{"formula": "Ag1 Co1 Fe2(110) surface", "sg": "Pmmm", "case": "6.4 Å thick film", "xc": "GGA-PBE", "D(E) averaged from about 0.2 eV below to about 0.2 eV above EF [states/eV per atom]": 1.123, "spin polarisation near the Fermi level [%]": -63.58, "highest spin magnetic moment among all atomic sites [Bohr magnetons]": 2.786}
{"formula": "Bi2 In1 Sb1 Se3 Te3", "sg": "Cm", "xc": "PBE+D3(BJ)", "D_calc [g/cm³]": 7.093, "mean NN distance [Å]": 2.863, "length of lattice vector a [Å]": 19.69, "b lattice parameter [Å]": 4.205, "unit-cell parameter c [Å]": 7.313, "β (conventional cell) [°]": 99.74}
{"formula": "O4 Ti1 V1(100) surface", "sg": "Cmmm", "case": "9.6 Å thick film", "xc": "GGA-PBEsol", "total magnetic moment per atom [Bohr magnetons per atom]": 0.2}
{"formula": "Bi3SbS3Te3", "sg": "Pm", "case": "sheet, 1 layer", "xc": "HSE06@PBE", "theoretical lowest direct band-gap energy E_dir [eV]": 1.587}
{"formula": "C49-TiSi2", "xc": "GGA-PBE", "D(E) averaged from about 0.2 eV below to about 0.2 eV above EF [states/eV per atom]": 0.263}
{"formula": "ordered Sn0.5Ge0.5(110) surface", "sg": "F-43m", "case": "6.6-Å-thick slab passivated with hydrogen", "xc": "GGA-PBE", "electron affinity [eV]": 3.8}
{"formula": "Bi2 Te3", "sg": "R-3m", "case": "2D sheet, 2L", "xc": "HSE06@PBE", "electron affinity [eV]": 4.3, "experiment": "Bi2 Te3 (R-3m): electron affinity 5.2 eV"}
{"formula": "Cd1 Pb1 S1 Se1(11-20) surface", "sg": "R3m", "case": "4.1 Å thick film", "xc": "HSE03", "theoretical electronic band gap [eV]": 2.5}
{"formula": "Ba2 O1 S1", "sg": "R-3m", "xc": "GGA-PBEsol", "length of lattice vector a [Å]": 4.149, "unit-cell parameter c [Å]": 20.62}
{"formula": "2H graphite (C)", "case": "2D sheet, thickness 1 layer", "xc": "LDA (VWN)", "theoretical electronic band gap [eV]": 0.0, "experiment": "C (P63/mmc): band gap 0.0 eV (film, 1 layer, electrical transport in field-effect transistors)"}
{"formula": "orthorhombic PtGe(001) surface", "case": "6.2 Å thick film", "xc": "GGA-PBE", "mean NN distance [Å]": 2.532, "vertical distance between the film's topmost and bottommost nuclei [Å]": 5.217, "minimum atomic pair distance r_min [Å]": 2.505}
{"formula": "Ga1 Mo1 Si1", "sg": "P3212", "xc": "GGA-PBE", "remark": "without LO-TO splitting", "highest optical phonon frequency at Γ [cm^-1]": 344}
{"formula": "I1 K2 N1 O8", "sg": "I-4m2", "xc": "GGA-PBE", "remark": "doubtful", "mean NN distance [Å]": 1.818}
{"formula": "YCI", "sg": "C2/m", "case": "sheet, 1 layer", "xc": "PBE+D3(BJ)", "work function Φ [eV]": 4.4}
{"formula": "La1 Nb2 O8 Y1", "sg": "C2", "xc": "revPBE", "remark": "doubtful: it includes the strain energy of another functional's geometry", "enthalpy of formation [eV per atom]": -3.0}
{"formula": "Hg1 Mg1 S3 Zn1(11-20) surface", "sg": "P3m1", "case": "6.0 Å thick film", "xc": "GGA-PBEsol", "electron affinity [eV]": 4.0}
{"formula": "ordered GeS0.5Se0.25Te0.25", "sg": "Pm", "case": "neutral Ge monovacancy (site 1 of 4), 32 atoms/cell", "xc": "LDA", "remark": "doubtful: the moment doesn't fit the electron count, so bands are partly filled on this k-mesh", "total spin moment per cell [Bohr magnetons]": 0.658, "highest spin magnetic moment among all atomic sites [Bohr magnetons]": 0.195}
{"formula": "Au1 Ni7", "sg": "Fm-3m", "case": "Co atom occupying an Au lattice site, 1 out of 4", "xc": "r²SCAN", "remark": "doubtful", "spin polarisation near the Fermi level [%]": -76.26, "total spin moment per cell [Bohr magnetons]": 22.87}
{"formula": "Pd2Ni3", "case": "(100) film, about 7 Å thick ({211} on the underlying cubic axes), with Au for the outermost Pd", "xc": "PW91", "total magnetic moment per atom [Bohr magnetons per atom]": 0.4}
{"formula": "Hf5CN4", "sg": "I4/m", "case": "neutral C-on-N antisite, 30-atom cell", "xc": "GGA-PBEsol", "D(E) averaged from about 0.4 eV below to about 0.4 eV above EF [states/eV per atom]": 0.249}
{"formula": "Hf2 O3 S3 Sn1", "case": "2D sheet", "xc": "GGA-PBEsol", "remark": "doubtful", "mixing energy relative to isostructural Hf2SnS6 and Hf2SnO6 sheets [meV/atom]": -34.77}
{"formula": "rutile TiO2", "sg": "P42/mnm", "xc": "GGA-PBEsol", "enthalpy of formation [eV per atom]": -3.1, "experiment": "formation enthalpy -943.9 kJ/mol (298 K, CODATA review of thermochemical data)"}
{"formula": "PbSn4Se5", "sg": "I4/mmm", "case": "(110) surface, 6.0 Å film", "xc": "GGA-PBE", "theoretical electronic band gap [eV]": 0.6}
{"formula": "O2 Si1(010) surface", "sg": "Pna21", "case": "10.6 Å thick film", "xc": "GGA-PBE", "E_vac − E_VBM [eV]": 8.0, "experiment": "O2 Si1 (amorphous): ionisation energy 9.4 eV"}
{"formula": "ordered Sc0.5In0.5N", "sg": "I41/amd", "xc": "RPBE", "remark": "doubtful: it includes the strain energy of another functional's geometry", "enthalpy of formation [eV per atom]": -0.6}
{"formula": "Ir1 Pt2(001) surface", "sg": "Immm", "case": "12.5 Å thick film", "xc": "GGA-PBE", "work function Φ [eV]": 5.4}
{"formula": "L12 AuCu3", "sg": "Pm-3m", "case": "neutral interstitial N atom, Au-rich limit, 32-atom supercell", "xc": "LDA", "remark": "doubtful: it includes the strain energy of another functional's geometry", "formation energy [eV]": 0.2}
{"formula": "1T-TaS2", "case": "2D sheet, 3L", "xc": "r2SCAN+rVV10", "work function Φ [eV]": 5.2, "experiment": "TaS2 (P-3m1): work function 5.2 eV"}
{"formula": "ordered Na1.5Li0.5S3", "sg": "Cm", "xc": "GGA-PBEsol", "volume [Å^3/atom]": 20}
{"formula": "As2 Nb1(100) surface", "sg": "C2/m", "case": "12.3 Å thick film", "xc": "GGA-PBE", "mean NN distance [Å]": 2.639, "vertical distance between the film's topmost and bottommost nuclei [Å]": 10.68, "minimum atomic pair distance r_min [Å]": 2.573}
{"formula": "GeSi5", "sg": "P3m1", "case": "(11-20) surface, 7.8 Å film, hydrogen-capped", "xc": "optB88-vdW", "theoretical electronic band gap [eV]": 1.3}
{"formula": "ordered Zr0.5Hf0.25Ti0.25GeSi", "sg": "C2", "xc": "LDA", "remark": "doubtful: it includes the strain energy of another functional's geometry", "alloy formation enthalpy from the C2 parent compounds ZrTiGe2Si2 and ZrHfGe2Si2 [meV/atom]": 0.169}